Calculated properties

| compound | space group | case | theory | remark | result | experiment |
|---|---|---|---|---|---|---|
| YPd$_{2}$Cu$_{6}$Au$_{4}$ | Immm, #71 | (110) face | r2SCAN | - | surface energy 1.31 J/m2 | - |
| ScNi$_{4}$Sn | F$\bar{4}$3m, #216 | - | r2SCAN | - | bulk modulus 167 GPa | - |
| RaHo$_{2}$Th(OH)$_{12}$ | P$\bar{6}$, #174 | - | r2SCAN | - | formation energy -2.02 eV/atom | - |
| KAuF$_{6}$ | R$\bar{3}$, #148 | - | HSE06 | - | calculated band gap 4.41 eV | - |
| KSb | P3$_{2}$21, #154 | - | HSE06+D3 | - | formation energy -0.41 eV/atom | KSb (P21/c): formation enthalpy = -0.4271 eV/atom (298.15 K, National Bureau of Standards selected value) |
| ordered Mg$_{0.8}$Zn$_{0.2}$S | I4/m, #87 | - | r2SCAN | - | magnetic moment 0.00 μB/atom | - |
| β-LiGaO$_{2}$ | - | - | r2SCAN+rVV10 | - | volume 10.6 Å³/atom | volume = 10.75 Å³/atom (diffraction) |
| TlBaBiTeO$_{6}$ | P4/nmm, #129 | - | r2SCAN | - | volume 15.4 Å³/atom | - |
| SbAs2I9 | P3 | Ge on As's site | the study of a defect (r2SCAN+rVV10, along one configuration coordinate) | - | room-temperature width of the acceptor's emission band 0.32 eV; defect's Huang-Rhys factor 20.5 | - |
| Zn$_{2}$Ti$_{3}$O$_{8}$ | Cmc2$_{1}$, #36 | - | r2SCAN | - | shear modulus 67.8 GPa; Young's modulus 178 GPa | - |
| Bi$_{2}$O$_{2}$S | Pnnm, #58 | - | r2SCAN | - | density 8.87 g/cm³; energy above competing phases -29 meV/atom; cohesive energy 3.68 eV/atom | - |
| Be$_{24}$Hf$_{23}$Zr$_{2}$Te$_{24}$ | Pmm2, #25 | - | r2SCAN+rVV10 | - | volume 20.8 Å³/atom | - |
| Hf$_{3}$N$_{4}$ | Pnma, #62 | - | HSE06 | - | calculated least direct gap 1.13 eV; calculated band gap with spin-orbit coupling 1.06 eV | Hf3N4 (I-43d): band gap = 1.8 eV (at an unstated temperature, by x-ray absorption and emission); Hf3N4 (cubic Th3P4 type, I-43d): band gap = 1.8 eV (nearly direct; spectroscopy combined with theory, soft X-ray spectroscopy) |
| Ni2GaAlSi | P3m1 | (01-11) surface | r2SCAN | on the Al side of (01−11), next to Ni | barrier to splitting gaseous H2 in r2SCAN 0.09 eV; barrier to splitting adsorbed H2 in r2SCAN 0.22 eV; transition-state energy for splitting H2 in r2SCAN 0.09 eV | - |
| LaGeBO5 | P31 | - | r2SCAN | - | bulk modulus 143 GPa | - |
| CuPb$_{2}$Bi$_{2}$ | P4bm, #100 | - | r2SCAN | - | density 10.70 g/cm³; energy above competing phases 109 meV/atom; cohesive energy 2.71 eV/atom; states at Fermi level 0.47 per eV per atom | - |
| SnTe | Ama2 | - | HSE06 | - | calculated band gap 0.24 eV | SnTe (NaCl type, Fm-3m): band gap = 0.18 eV (300 K) |
| Cd2Zn2TeSe3 | C2 | - | HSE06 with spin-orbit coupling where it matters, at 300 K | - | density-of-states mass of the holes in HSE06 0.62 mₑ | - |
| Lu$_{2}$ZrN$_{3}$ | P6$_{3}$/mmc, #194 | - | r2SCAN | - | density 10.44 g/cm³; energy above competing phases 53 meV/atom; cohesive energy 6.78 eV/atom; states at Fermi level 0.07 per eV per atom | - |
| Li4Zn2InSbS8 | P222 | (001) surface | band alignment in G0W0 (on r2SCAN's bands) | about 0.8 eV less on a face of like energy | ionisation energy by G0W0 at the most stable face 7.73 eV; electron affinity by G0W0 4.35 eV | - |
| Lu$_{5}$Ta$_{2}$N$_{5}$ | I4/mmm, #139 | - | r2SCAN | - | volume 14.3 Å³/atom | - |
| Ga$_{15}$RuON$_{15}$ | Cm, #8 | - | r2SCAN | - | density 6.15 g/cm³; energy above competing phases 130 meV/atom; cohesive energy 4.43 eV/atom | - |
| Cd$_{3}$GaS$_{4}$Cl | I$\bar{4}$, #82 | - | r2SCAN+rVV10 | - | calculated band gap 1.65 eV | - |
| Dy$_{2}$O$_{3}$ | P$\bar{3}$m1, #164 | - | r2SCAN+rVV10 | - | shear modulus 59 GPa; Young's modulus 157 GPa | Dy2O3 (Ia-3): shear modulus = 65 GPa (ceramic, 298 K, extrapolated to zero porosity), Young's modulus = 170.5 GPa (ceramic, pore-free) |
| BaHgSe | P4/nmm, #129 | - | r2SCAN+rVV10 | - | shear modulus 12 GPa; Young's modulus 33 GPa | - |
| NiRh$_{3}$Al$_{5}$O | P$\bar{4}$m2, #115 | (001) face | PBEsol | - | surface energy 0.03 J/m2 | - |
| CsNaZnGeP$_{4}$ | I$\bar{4}$, #82 | - | r2SCAN+rVV10 | - | volume 25.9 Å³/atom | - |
| 8H-SiC | - | - | HISS | - | calculated band gap by HISS 3.70 eV; calculated excess of the least direct gap over the band gap by HISS 1.37 eV | band gap = 2.86 eV (8H, indirect, exciton gap) |
| ordered LiPd$_{2}$Ge$_{0.5}$Si$_{0.5}$ | P2$_{1}$/m, #11 | - | r2SCAN+rVV10 | - | formation energy -0.63 eV/atom | - |
| TiAl$_{7}$ | Fm$\bar{3}$m, #225 | (111) face | r2SCAN | - | surface energy 0.89 J/m2 | - |
| Si$_{4}$B$_{4}$O$_{7}$N$_{4}$H$_{2}$ | C2, #5 | - | r2SCAN | - | formation energy -2.02 eV/atom | - |
| ordered CsMg$_{0.5}$Zn$_{0.5}$As | P$\bar{4}$m2, #115 | - | HSE06 | - | calculated least direct gap 1.24 eV; calculated band gap with spin-orbit coupling 1.09 eV | - |